- monoclinic Bi3CoRu3O13 in No. 8: DFT (r2SCAN) formation energy from the elements -1.2 eV/atom
- orthorhombic LuFeNi2B2 in No. 65: DFT (r2SCAN) net magnetic moment μ 0.0 Bohr magnetons per atom
- sulvanite-type Cu3NbTe4: DFT (PBE) formation energy from the elements -0.3 eV/atom
- monoclinic Na3CO2I3 in No. 12: DFT (PBE) average volume per atom 31 Å3/atom
- hexagonal CsRe3Te3 in No. 176: r2SCAN+rVV10 formation energy from the elements -0.2 eV/atom
- cubic Cs2LiScCl6 in No. 225: PBE0 average volume per atom 28 Å3/atom [measured: Cs2LiScCl6 (R-3m): volume = 27.66 Å³/atom (diffraction)]
- monoclinic RbMo2Br4Cl3 in No. 5: r2SCAN+rVV10 maximum local magnetic moment 1.75 μ_B, volume magnetization μ0M 0.00 T
- rhombohedral CsCu4Sb2 in No. 166: r2SCAN+rVV10 average volume per atom 22 Å3/atom
- rhombohedral RbNaY2Te4 in No. 166: DFT (r2SCAN) formation energy from the elements -1.6 eV/atom
- tetragonal Mg2Zr6Pt in No. 139: DFT (PBE) net magnetic moment μ 0.0 Bohr magnetons per atom
- orthorhombic Fe2O3 (diiron trioxide) in No. 73: r2SCAN+U maximum local magnetic moment 3.97 μ_B, volume magnetization μ0M 0.00 T, energetic preference for ferromagnetism over the lowest-lying alternative ordering -126.1 meV per magnetic atom [measured: Fe2O3 (α, R-3c): ordered moment = 4.9 μB (for Fe, 4.2 K); Fe2O3 (γ): saturation magnetisation = 0.52 T (298 K)]
- InAs (indium monoarsenide): r2SCAN+rVV10 formation energy from the elements -0.4 eV/atom [measured: formation enthalpy = -58.6 kJ/mol (298 K)]
- monoclinic OsSbP in No. 14: hybrid DFT (HSE06) theoretical direct band gap 1.27 eV
- tetragonal K9V2P4F5 in No. 107: DFT (r2SCAN) (remark: the magnetic order is undecided) maximum local magnetic moment 1.14 μ_B, volume magnetization μ0M 0.05 T, energetic preference for ferromagnetism over the lowest-lying alternative ordering 0.0 meV per magnetic atom
- UNi3Al2 in P6/mmm: DFT (r2SCAN) formation energy from the elements -0.4 eV/atom
- orthorhombic PbSnF8 in No. 65: optB86b-vdW crystallographic density Dx 5.58 g cm⁻³, formation energy ΔEcp relative to the most competing phases 12 meV atom⁻¹
- RbSc(CN2)2 in R-3m: hybrid DFT (HSE06) theoretical direct band gap 4.09 eV
- rhombohedral Gd4CON2 in No. 166: DFT (r2SCAN) formation energy from the elements -1.8 eV/atom
- Mg4Co2GeO8 in P3m1: r2SCAN+U crystallographic density Dx 4.67 g cm⁻³, formation energy ΔEcp relative to the most competing phases 31 meV atom⁻¹
- LiIn2F7 in Aem2: DFT (r2SCAN) average volume per atom 15 Å3/atom
- tetragonal CeBeN2 in No. 122: DFT (r2SCAN) shear modulus G 60.9 GPa, modulus of elasticity in tension 162 GPa
- Li2CO3 in Imm2: r2SCAN+rVV10 net magnetic moment μ 0.0 Bohr magnetons per atom
- tetragonal Nb5Sb4 in No. 87: DFT (r2SCAN) net magnetic moment μ 0.0 Bohr magnetons per atom
- rhombohedral GaCrO3 in No. 161: r2SCAN+U net magnetic moment μ 0.6 Bohr magnetons per atom